{"formula": "brannerite-type MnV2O6", "xc": "r2SCAN+rVV10", "calculated bandgap energy [eV]": 0.80, "lab value": "band gap 1.31 eV (powder, diffuse reflectance)"}
{"formula": "orthorhombic MnCoSi", "sg": "Pnma", "xc": "DFT (r2SCAN)", "max. atomic moment [μB]": 3.37, "saturation magnetisation μ_0M_s [T]": 1.28, "magnitude of the spin polarisation P at the Fermi energy [%]": 5, "energy of the lowest non-ferromagnetic order relative to the ferromagnetic state [meV per magnetic atom]": 78, "lab value": "ordered moment 2.6 μB (for Mn, at 4.2 K, by neutron diffraction)"}
{"formula": "Mg15Hf48GeN16", "sg": "Fmm2", "xc": "DFT (PBEsol)", "formation enthalpy [eV/atom]": -0.75}
{"formula": "orthorhombic PdSn", "xc": "DFT (r2SCAN)", "average volume per atom [Å³ per atom]": 19.5, "lab value": "volume 18.74 Å³/atom (diffraction)"}
{"formula": "Rb2B2Se7", "sg": "C2/c", "xc": "DFT (r2SCAN)", "magnetization M [μB per atom]": 0.00}
{"formula": "Hg2CdTe2S", "sg": "Cmc21", "case": "Ag interstitial", "xc": "r2SCAN+rVV10", "remark": "may include the filling of a band", "binding energy of a single interstitial Ag atom [eV]": -1.30}
{"formula": "BaCu2Se2", "sg": "Pnma", "xc": "a search for surface states (r2SCAN+rVV10)", "remark": "may differ on a face or cut of like energy", "calculated extent of unoccupied surface states into the band gap [eV]": 0.00, "calculated in-gap extent of occupied surface states above the bulk VBM [eV]": 0.00, "calculated part of the energy gap E_g taken up by surface states [eV]": 0.00}
{"formula": "Ge2As2Se5", "sg": "P-3m1", "case": "Li atom occupying a Ge lattice site", "xc": "the study of a defect (r2SCAN+rVV10, against HSE06's band edges)", "ΔH_f of the defect at E_F = E_VBM + E_g/2 in its most favorable growth limit [eV]": -0.74, "E_form (lowest-energy defect site, midgap E_F, growth conditions favouring the defect) [eV]": -0.74}
{"formula": "Sr3Al5(0001)", "sg": "P63/mmc", "xc": "DFT (r2SCAN)", "electron work function [eV]": 2.81}
{"formula": "Zn2Ta2VO8", "sg": "C2/c", "xc": "hybrid DFT (HSE06)", "calculated bandgap energy [eV]": 2.42}
{"formula": "SrPbCdO4", "sg": "P2/m", "xc": "hybrid DFT (HSE06)", "magnetization M [μB per atom]": 0.00}
{"formula": "AgCuIn2Te4", "sg": "I-4", "xc": "HSE06+D3", "calculated bandgap energy [eV]": 1.14}
{"formula": "Zn5Al2S8", "sg": "C2", "xc": "DFT (r2SCAN)", "self-trapping energy of the hole polaron [eV]": 0.34, "hole polaron level depth (ε_pol − E_VBM) [eV]": 1.06}
{"formula": "Ga7WSi8O28", "sg": "P1", "xc": "DFT (r2SCAN)", "theoretical density [g/cm^3]": 4.62, "decomposition energy ΔE_d (compound minus competing phases) [meV/atom]": 94, "cohesive energy per atom [eV/atom]": 5.78}
{"formula": "SrBi2O6(0001)", "sg": "P-31m", "xc": "band alignment (HSE06, as a correction to r2SCAN+rVV10)", "remark": "about 1.9 eV less on a face of like energy", "HSE06 electron injection barrier from rutile TiO2 at the most stable facet [eV]": 1.17}
{"formula": "L12 ZrRh3", "sg": "Pm-3m", "case": "no spin", "xc": "DFT (r2SCAN)", "formation enthalpy [eV/atom]": -0.74}